Calculated properties

revPBE0 gives Zn3Al2S5Se in R3 (ε_biax = +3% in the (0001) plane) a calculated direct gap Eg,dir of 3.910 eV and a median of the energy distribution of optical transitions of 8.190 eV.
LDA predicts that C10H12P2O4 in P-1 (remark: doubtful: it includes the strain energy of another functional's geometry) has a formation energy per atom of -0.34 eV atom⁻¹.
PBEsol gives vanadium borate in R-3 (remark: not the ground state; doubtful: the gap is so narrow that the bands may be crossed or inverted) a calculated bandgap energy of 0.08 eV.
vdW-DF-C09 gives Hg5S3Se2 in Cm (+2.4% uniaxial strain along [010], other dimensions held) a strain energy of 3.770 meV/atom and a uniaxial normal stress (compression negative) of 1.793 GPa.
M06-SX predicts that Ca5In4Al in P4/mmm (lattice fixed to that of Ca5Mg4Al) has a calculated bandgap energy of 0.00 eV.
MACE-MPA-0 (machine-learned potential) gives Nb3WMo4 in P4/mmm a bulk modulus of 280 GPa.
HSE06 predicts that Pb2SnS3 in Pmmn (ε_biax = -0.5% in the (001) plane) has a calculated bandgap energy of 1.16 eV.
PBEsol gives copper aluminum disulfide in P63/mmc an electron effective mass of 0.36 m_e. As measured, CuAlS2 (I-42d) has an electron mass of 0.12 m_e (single crystal, exciton reflectivity analysis).
OFR2 predicts that NaMg4PAs2 in P4/mmm has a formation energy per atom of -0.60 eV atom⁻¹.
PBEsol predicts that MgCu2SiTe4 in Amm2 has a DOS within ~0.2 eV of EF of 0.294 states/eV per atom.
TPSSh gives Cs2HfClBr5 in I4mm a calculated bandgap energy of 4.22 eV.
TPSS predicts that Fe3Ge in Pm-3m (ε_biax = +1% in the (001) plane) has a DOS within ~0.2 eV of EF of 0.771 states/eV per atom, a Fermi-surface average of vF of 2.793 10⁵ m/s, a spin polarisation in the vicinity of the Fermi level of -21.56 % and a largest single-site spin moment (m_max) of 2.310 Bohr magnetons. As measured, unstrained Fe3Ge (Pm-3m) has an ordered moment of 2.2 μB (for Fe, magnetization and Mossbauer spectroscopy).
PET-MAD-S 1.6 (machine-learned potential) gives LaTiNO2 in I212121 (ε_biax = +3% in the (001) plane) a mean atomic volume of 12.8 Å³ per atom.
PET-OMAD-S (machine-learned potential) gives Ti5Si in R32 a mean atomic volume of 15.7 Å³ per atom.
r2SCAN gives CaAg6Ge2 in P4/mmm a DOS within ~0.2 eV of EF of 0.249 states/eV per atom.
r2SCAN+D3(BJ) gives Rn in Im-3m a mean atomic volume of 67.8 Å³ per atom.
MACE-MPA-0 (machine-learned potential) gives CoPtCuAl6 in P4mm a mean atomic volume of 16.2 Å³ per atom.
r2SCAN gives CaPdBN in P4/nmm (ε_biax = +1% in the (110) plane) an ε⊥ (normal to the (110) plane) of -0.475 %.
r2SCAN gives Rb2Ag2HfTe4 in C2/m (ε_biax = -1% in the (001) plane) a d_max from Hf to its first coordination shell of 2.954 Å and an ε⊥ (normal to the (001) plane) of 0.771 %.
HISS gives DyCsSe2 in R-3m (lattice fixed to that of DyTlSe2) (remark: doubtful: the run may have ended in a false, metastable or unconverged electronic or spin state) a calculated bandgap energy of 0.00 eV.
MS-PBEl gives Zr2TiCo3Cu6 in Cmmm (remark: doubtful: it includes the strain energy of another functional's geometry) an energy relative to the ordered Fmmm structure of -0.350 meV/atom.
r2SCAN predicts that WSi7C8 in P3m1 has a formation energy per atom of -0.20 eV atom⁻¹.
MACE-MPA-0 (machine-learned potential) gives FeCo3Pt in P21/m a mean atomic volume of 12.3 Å³ per atom.
LDA predicts that CHI3 in P63 (P = 3 GPa) has an electron effective mass of 0.53 m_e.
PET-OMat-S (machine-learned potential) predicts that CoFe8Pt3 in P2/m has a mean atomic volume of 12.9 Å³ per atom.
LDA+U gives FeAs3O7 in C2221 (remark: not the ground state) a total magnetic moment per atom of 0.34 μB per atom.
PBEsol predicts that PtAg3 in P63/mmc (started as Cmcm) has a calculated bandgap energy of 0.00 eV.
r2SCAN gives SnZrO3 in P4mm (+0.5% [110] uniaxial strain) a unit cell dimension a of 4.092 Å, a c of 4.332 Å, a theoretical density of 5.904 g/cm³, a mean nearest-neighbour distance of 2.099 Å, a shortest Sn–neighbor distance in the first coordination shell of 2.431 Å and a d_max from Sn to its first coordination shell of 2.431 Å.
r2SCAN predicts that Ga2TeS in P3m1 (P3m1 order with 17% unlike pairs) (remark: doubtful: it includes the strain energy of another functional's geometry) has a total energy with respect to the P-3m1 configuration with 0% unlike-atom pairs of -0.076 meV/atom.
PBEsol gives Mg2SnSi2O8 in C2/m (lattice fixed to that of Mg2SnGe2O8) (remark: doubtful) a direction-averaged hole mass mh (harmonic mean) of 2.652 m_e.
r2SCAN predicts that Li2NbVS4 in P-6m2 (remark: without LO-TO splitting) has a highest optical phonon frequency at Γ of 466 cm⁻¹.
PET-MAD-S 1.6 (machine-learned potential) gives Cd6Ag2Ga in P-3m1 (remark: without LO-TO splitting) a highest optical phonon frequency at Γ of 135 cm⁻¹.